First-principles data

Compound	Space group	System	Theory	Remark	Result	experiment
gamma-TiCu	#129	-	EAM (force field)	-	cell volume per atom 14.8 Å³/atom	volume = 14.22 Å³/atom (diffraction)
TaMo3S8	#187	-0.5% biaxial strain in the (0001) plane	PBE+D3(BJ)	-	density of states N(E) averaged over approximately EF ± 0.4 eV 0.173 states/eV per atom; energy difference ΔE with respect to the unstrained lattice 0.867 meV atom⁻¹; ⟨σ∥⟩ (tension positive) -1.474 GPa	-
InGa3O6	Cm	-1% uniaxial strain along [100]	GLLB-SC	-	me* 0.27 mₑ	-
LiBi8InTe14	P2/m	-1.5% uniaxial strain along [010]	PBE+D3(BJ)	-	length of lattice vector a 7.558 angstrom; cell parameter along the b axis 4.310 angstrom; c-axis lattice parameter 23.62 angstrom; density ρ 7.727 g/cm^3; mean nearest-neighbour distance 3.037 angstrom; shortest bond length from Bi to its first coordination sphere 3.010 angstrom	-
TiPbPBr	-	sheet	HSE06	-	largest on-site spin moment 0.963 μB	-
RbCs4I3Br2	P4/mmm	-	PET-MAD-S 1.6+D3(BJ) (machine-learned potential)	-	second-order elastic constant C44 8.25 GPa; Poisson's ratio (Voigt–Reuss–Hill average) 0.218; longitudinal sound speed in the polycrystalline material 2.435 km s⁻¹; transverse acoustic velocity vT in polycrystalline form 1.462 km s⁻¹; Debye temperature from elastic wave velocities 137.5 K	-
Eu2Ni2Sn	P4/mbm	-	PBE+U	-	cell volume per atom 22.5 Å³/atom	-
BaSnO3	#65	on the lattice of PbSnO3	PBE	doubtful	theoretical band gap 0.58 eV	unstrained BaSnO3 (Pm-3m): band gap = 3.0 eV
CrSBr	-	sheet, +2.4% uniaxial strain in its plane, at right angles to a shortest lattice vector, other dimensions held	WC	-	net magnetic moment μ 1.00 μB/atom	-
rock salt YbSe	#225	-	PBE	doubtful	cell volume per atom 25.7 Å³/atom	volume = 22.67 Å³/atom (diffraction)
ordered Mg0.5Zn0.5O	#115	-0.5% biaxial strain in the (001) plane	WC	-	energy difference ΔE with respect to the unstrained lattice 0.247 meV atom⁻¹; ⟨σ∥⟩ (tension positive) -0.433 GPa	-
HfO2	#164	-	PBE+D3(BJ)	-	theoretical band gap 4.48 eV	HfO2 (phase not stated): band gap = 5.6 eV
Li2TiF6	#136	-0.5% uniaxial strain along [100]	PBE	-	static relative permittivity 10.8	-
SrTiO3	#194	-	PET-OMAD-S (machine-learned potential)	-	cell volume per atom 12.2 Å³/atom	SrTiO3 (Pm-3m): volume = 11.85 Å³/atom (diffraction)
FeCo2	#164	-	rVV10	-	density of states N(E) averaged over approximately EF ± 0.2 eV 1.040 states/eV per atom; avg. Fermi velocity vF 2.985 10⁵ m/s; spin polarization near the Fermi level -58.57 %; largest on-site spin moment 2.416 μB	-
AgIn2Sn2	I4mm	-0.75% biaxial strain in the (001) plane	PBEsol	-	cell volume per atom 23.8 Å³/atom	-
ordered Ge0.25Si0.75	#31	+1.5% biaxial strain in the (001) plane, other dimensions held	LDA	-	energy difference ΔE with respect to the unstrained lattice 5.880 meV atom⁻¹; ⟨σ∥⟩ (tension positive) 3.029 GPa	-
La2ScAlO6	I4/m	+2% biaxial strain in the (001) plane	PBEsol	doubtful	mh* (harmonic average over directions) 1.003 mₑ	-
In2Ga2SbBi3	Pm	-	MACE-MPA-0 (machine-learned potential)	-	compression modulus 22 GPa	-
AgAuSe	#70	-	PBEsol	-	formation energy 0.03 eV/atom	-
HfSnSe4	#164	on the lattice of HfSnS4	optB88-vdW	doubtful: the gap is so narrow that the bands may be crossed or inverted	theoretical minimum direct band gap 0.839 eV	-
InCuSn	#139	-	PET-MAD-S 1.6 (machine-learned potential)	-	compression modulus 62 GPa	-
SnPt2S6	-	sheet	LDA	-	E_vac − E_VBM 6.32 eV	-
Be	P42/mnm	-	PBEsol	-	cell volume per atom 8.0 Å³/atom	Be (P63/mmc): volume = 8.11 Å³/atom (diffraction)